DFT results

Task: estimate the r2SCAN+rVV10 result for lone ruthenium adatom on suspended monolayer 1H-MoSe2 with one Mo and three of its coordinating Se atoms missing, cut from the upper surface (saddle-point geometry for through-sheet diffusion).
Answer: height above the sheet's mid-plane -0.13 Å, Bader charge of Ru 0.09 e, Hirshfeld moment of Ru 0.75 μB, net spin moment 0 μB, shortest Ru-Se distance 2.32 Å and shortest Ru-Mo distance 2.58 Å

Q: What does PBEsol on rescaled r2SCAN geometries give for a freestanding 1.53-nm-diameter nanowire oriented along the [2-1-10] direction of Os in No. 194 (36 atoms per unit cell)?
A: The density of states at the Fermi level is 1.14 states/(eV atom).

Q: What does HSE06-D3(BJ)//r2SCAN+rVV10 give for the etch step *TiBr2 + HBr(g) → *TiBr2-Br + H (on 1 O) (HBr splitting its H-Br bond; once the site has reacted with 2 HBr) on clean anatase TiO2(101) surface (simulation box with 1.16 nm² in-plane area) (remark: the reference surface relaxed to a lower form; the site starts with other ligands than the equation's)?
A: The theoretical gap of the thin slab with its surface states (before the step) is 2.87 eV, the highest occupied level of the slab (before the step, relative to vacuum) is -8.05 eV and the lowest unoccupied level of the slab (before the step, relative to vacuum) is -5.17 eV.

Q: What does RPBE//rev-vdW-DF2 give for the (110) facet of NiAl in No. 221 (remark: not checked against measurements)?
A: The work function is 4.63 eV.
When the (110) surface of NiAl (Pm-3m) is measured, the work function is 4.81 eV (CsCl structure (B2), (110) face, photoemission low-energy cutoff).

Q: What does r2SCAN+rVV10 give for the band of the bend of CH bonded to two C and Ru (mixed with the C-C stretch of CH bonded to two C and Ru; the 4th highest in wavenumber of 5 such; 2 modes per cell) at the reacting site after the step O-H* + RuCp2 → O-Ru(C5H5)* + CpH on α-cristobalite SiO2(101) with 4.9 single silanols per nm² (1.6 nm² cell) (remark: such values missed their lab check in r2SCAN+rVV10; the product may have lower forms)?
A: The harmonic wavenumber (intensity-weighted mean) is 990 cm-1 and the harmonic wavenumber with D in place of H is 767 cm-1.

Q: What does r²SCAN give for an O atom (bonded to 1 In, 1 Ga and 1 Zn; 3.08 Å from the defect) at an O vacancy holding two H (charge +2; as one H on metal and a hydroxyl; the missing O was bonded to 2 Ga and 1 Zn; nearest metals Ga at 1.9 Å, Ga at 2.0 Å, Zn at 2.9 Å, Ga at 3.3 Å and Ga at 3.3 Å) in amorphous mixed oxide of indium, gallium and zinc in the atomic proportions 1:3:2 (remark: such values missed their lab check; a learned potential made the glass)?
A: The quadrupole coupling C_Q of ¹⁷O is 5.11 MHz and the field-gradient asymmetry η is 0.68.

Q: What does rev-vdW-DF2 on r2SCAN+rVV10 geometries give for the reaction In-O + H2O → In-OH + H-O of one molecule with one In-O bond in amorphous In2O3 (at one 2.23 Å bond picked as typical, with the attacked In bonded to 6 O, and the leaving O to 4 In at angles of 101°, 103° and 114° to the bond) (remark: the same calculation in r2SCAN+rVV10 missed its lab check on reaction energies; a learned potential made the glass; other bonds change too; the search is unsure in glasses with a metal; includes a lasting rearrangement of the glass)?
A: The reaction energy (from the free gas and the empty glass, negative if favourable) is 0.63 eV.

Q: What does ωB97M-V//ωB97X-D3(BJ) give for the gas-phase dissociation SiCl3(dmae)⁺ → SiCl3 + dmae⁺ (rearranged) (dmae: 2-dimethylaminoethoxo) (remark: not checked against measurements)?
A: The dissociation energy at 0 K is 2.20 eV.